Computed values

monoclinic NiPd2PtSi4 [#6] by MACE-MPA-0 (machine-learned potential) → G_Hill 65.40 GPa, Hill Young's modulus E_H 172.1 GPa, Hill-averaged Poisson ratio 0.316, polycrystalline P-wave velocity 5.361 km s⁻¹, transverse elastic wave velocity in the polycrystal 2.783 km s⁻¹, Debye temperature from elastic constants 382.7 K
cubic Ag2MgSc [#225] by revTPSS → density of states within about 0.2 eV of the Fermi energy 0.668 states/eV per atom, Fermi-surface average of v_F 5.245 10⁵ m/s
antiperovskite AlNTi3, -3% uniaxial deformation along [110] by MACE-MPA-0+D3(BJ) (machine-learned potential) → min. optical phonon freq. at Γ (imag. as negative) 203.2 cm⁻¹
Pb3Cd3S2Se4 [P4mm], -1.6% biaxial strain in the (110) plane by r2SCAN (remark: doubtful: the result may have an error that comes from the set-up or the analysis) → longest center-to-vertex distance in the Pb coordination polyhedron 3.146 Å
cubic PTe3Y4 [#221] by PBE → formation energy from the elements -1.35 eV/atom
trigonal O8Si3Sn [#143], -1.5% isotropic strain within the (0001) plane by HSE06@PBE → calculated energy band gap 5.33 eV
face-centered cubic Pd by PW91 → volume 15.4 Å3/atom [observed: volume 14.75 Å³/atom (diffraction)]
hexagonal MoS4Ta [#187], -1.5% isotropic strain within the (0001) plane by LDA → calculated energy band gap 0.00 eV
orthorhombic Ba3HfO9Ti2 [#25] by LAK → calculated smallest direct gap 3.108 eV
orthorhombic O3PbZr [#38] by HSEsol → calculated energy band gap 3.59 eV
tetragonal Cu2NiZn [#123], +1.5% uniaxial deformation along [001] by PBEsol (remark: doubtful) → Fermi-surface average of v_F 6.153 10⁵ m/s
rhombohedral CdMg3SSe3 [#160] by PBEsol → min. optical phonon freq. at Γ (imag. as negative) 58.70 cm⁻¹, average ε_∞ 5.124, direction-averaged n(0) 2.264, extraordinary minus ordinary refractive index -0.019
hexagonal BN [#187], +0.5% uniaxial deformation along [11-20] by GFN1-xTB (tight binding) (remark: without LO-TO splitting) → highest Γ-point phonon frequency 1249 cm⁻¹ [observed: unstrained BN (hexagonal, AA' stacking, P63/mmc): highest zone-centre phonon 1367 cm⁻¹ (infrared spectroscopy)]
tetragonal Hg5Se4Te [#119], +0.5% uniaxial deformation along [100] by Stillinger-Weber (force field) → strain energy per atom 0.106 meV per atom, uniaxial normal stress (compression negative) 0.233 GPa
cubic CoGe [#221] by rev-vdW-DF2 → magnetization M 0.38 μB per atom
HgTe [P63/mmc] by r2SCAN (remark: doubtful: it includes the strain energy of another functional's geometry) → formation energy from the elements -0.03 eV/atom [observed: HgTe (F-43m): formation enthalpy -7.6 kcal/mol (298 K)]
PtCu3 [Pm-3m] by PW91 → volume 12.9 Å3/atom
tetragonal Al2As3Ga2P [#115], +1% isotropic strain within the (001) plane by PBEsol (remark: doubtful) → average ε_∞ 11.04, direction-averaged n(0) 3.322
orthorhombic GeHf3O8 [#25] by PBEsol → formation energy from the elements -3.08 eV/atom
trigonal Al2BN3 [#156] by r2SCAN → volume 9.0 Å3/atom
cubic GeNi2Ru [#225], at the lattice parameters of RuNi2Sn by RPBE → magnetization M 0.45 μB per atom
rhombohedral ClHNa2 [#166] by PET-MAD-S 1.6 (machine-learned potential) → formation energy from the elements -1.15 eV/atom
rhombohedral B6N5P [#146], -1.2% isotropic strain within the (0001) plane by GLLB-SC → calculated energy band gap 5.31 eV
orthorhombic AsPSnZn [#24] by PBE0 → calculated smallest direct gap 1.793 eV
rhombohedral CN4Nb2Ti3 [#160], +1% uniaxial deformation along [0001] by PBEsol → mean strain normal to the load axis -0.295 %
rhombohedral Ga3O6Sc [#146] by LDA → orientationally averaged effective hole mass (harmonic average) 1.899 m_e
AlBNP [P3m1], -2% biaxial strain in the (0001) plane by PBE → calculated energy band gap 1.00 eV
monoclinic GeSi4Sn3 [#3] by LDA → formation energy from the elements 0.12 eV/atom
rhombohedral HfSe8Zr3 [#166] by SevenNet-0 (machine-learned potential) → formation energy from the elements -1.17 eV/atom
hexagonal C2HfSi [#186], +1.5% uniaxial deformation along [11-20] by CHGNet 0.3.0 (machine-learned potential) → volume 12.8 Å3/atom
YScAl2N4 [P2/m], -0.5% biaxial strain in the (001) plane by GW (G₀W₀@PBE) → calculated energy band gap 1.44 eV
trigonal Si2Sr [#164] by MACE-MPA-0 (machine-learned potential) (remark: without LO-TO splitting) → highest Γ-point phonon frequency 361 cm⁻¹